r2SCAN run on RuFeTe₂Se₂ in P2/m, under biaxial strain of +1.5% in the (100) plane, other dimensions fixed (remark: doubtful; without LO-TO splitting) finished: highest zone-center phonon frequency = 280 cm-1
PBE+D3(BJ) run on GaAlSb2 in P3m1 (remark: without LO-TO splitting) finished: highest zone-center phonon frequency = 325 cm-1
MACE-MPA-0 (machine-learned potential) run on RbS₄I in F-43m (remark: without LO-TO splitting) finished: highest zone-center phonon frequency = 289 cm-1
MACE-MPA-0 (machine-learned potential) run on anti-Ruddlesden–Popper Ca₄As₂O, [001] axis strained uniaxially by -1% (remark: without LO-TO splitting) finished: highest zone-center phonon frequency = 395 cm-1
MACE-MPA-0 (machine-learned potential) run on InGaAlP₃ in Cm (remark: without LO-TO splitting) finished: highest zone-center phonon frequency = 404 cm-1
r2SCAN run on GeSiO4 in P2 (remark: without LO-TO splitting) finished: highest zone-center phonon frequency = 1123 cm-1
PBE+D3(BJ) run on Ga₄TeSe₃ in P3m1, [11-20] axis strained uniaxially by +2.4% (remark: without LO-TO splitting) finished: highest zone-center phonon frequency = 298 cm-1
PET-OMat-S (machine-learned potential) run on CrGa₂O₄ in Fd-3m (remark: not the ground state; without LO-TO splitting) finished: highest zone-center phonon frequency = 645 cm-1
LDA run on Al₃As₂Sb in I-4m2 (remark: without LO-TO splitting) finished: highest zone-center phonon frequency = 375 cm-1
r2SCAN run on ScIn₃C₃ in P-6m2 (remark: without LO-TO splitting) finished: highest zone-center phonon frequency = 530 cm-1
MACE-MPA-0+D3(BJ) (machine-learned potential) run on In₃GaAl₂N₆ in P3m1 (remark: without LO-TO splitting) finished: highest zone-center phonon frequency = 768 cm-1
PBE run on Ba₂ScTaO₆ in P4/mmm, under biaxial strain of +1.5% in the (110) plane, other dimensions fixed (remark: without LO-TO splitting) finished: highest zone-center phonon frequency = 686 cm-1
PBE run on In₂GaAsSb₂ in P3m1, [1-100] axis strained uniaxially by -1% (remark: without LO-TO splitting) finished: highest zone-center phonon frequency = 201 cm-1
SevenNet-0 (machine-learned potential) run on Bi₂S₃, two-dimensional structure, ε_biax = +2.4% in plane (remark: without LO-TO splitting) finished: highest zone-center phonon frequency = 234 cm-1
rev-vdW-DF2 run on BAs in P6₃/mmc, +3% (0001) biaxial strain (remark: without LO-TO splitting) finished: highest zone-center phonon frequency = 721 cm-1; vs experiment: unstrained BAs (zinc blende, F-43m): highest zone-centre phonon = 697.7 cm⁻¹ (single crystal, Raman spectroscopy)
LDA run on scacchite (MnCl₂) in R-3m (remark: not the ground state; without LO-TO splitting) finished: highest zone-center phonon frequency = 264 cm-1; vs experiment: highest zone-centre phonon = 234.5 cm⁻¹ (298 K, A1g mode, Raman)